DFT results

## GeS (space group Imma)
HSE06+D3 results
volume: 26.9 Å³/atom
experimental value: GeS (Pnma): volume = 20.48 Å³/atom (diffraction)

## Ge4P7N (space group R3)
PBEsol results
volume: 16.3 Å³/atom

## Hf3ScZn2Al6 (space group R3m)
PBEsol results
volume: 16.8 Å³/atom

## FeCo2Ni2 (space group R3m)
r2SCAN results
volume: 10.9 Å³/atom